Simulation summary

Crystal & Symmetry & Case & Theory & Atomic volume [Å^3/atom] & experiment \\
\hline
CoInSn & F-43m & - & PET-OMat-S (machine-learned potential) & 19.9 & - \\
TaNi$_3$ & Pmmn & - & MS1 & 11.8 & volume = 12.22 Å³/atom (diffraction) \\
TiV$_2$C$_2$ & Immm & - & MACE-MPA-0 (machine-learned potential) & 11.1 & - \\
BTe & Fmm2 & - & LDA & 20.1 & - \\
MgGa2SSe3 & P1 & +2% uniaxial strain along [001] & HSE06 & 25.1 & - \\
beta-Cu$_3$Ti & - & - & MACE-MPA-0 (machine-learned potential) & 13.1 & - \\
CoAu2Sn4 & C2/m & - & MACE-MPA-0 (machine-learned potential) & 22.2 & - \\
α-Mg & - & biaxially strained by +2% in the (0001) plane & EAM (force field) & 23.4 & unstrained Mg (P63/mmc): volume = 23.24 Å³/atom (diffraction) \\
PbO & Pmn21 & - & r2SCAN+rVV10 & 18.7 & PbO (P4/nmm): volume = 19.88 Å³/atom (300 K, diffraction) \\
Fe7Pb & I4/mmm & - & PET-OMat-S (machine-learned potential) & 13.1 & - \\
ZnS & P3m1 & - & HSE06 & 20.0 & ZnS (4-layer polytype, P63mc): volume = 19.81 Å³/atom (diffraction) \\
Ba$_2$TiSnO$_6$ & Fm$\bar{3}$m & - & rigid-ion Morse (force field) & 13.4 & - \\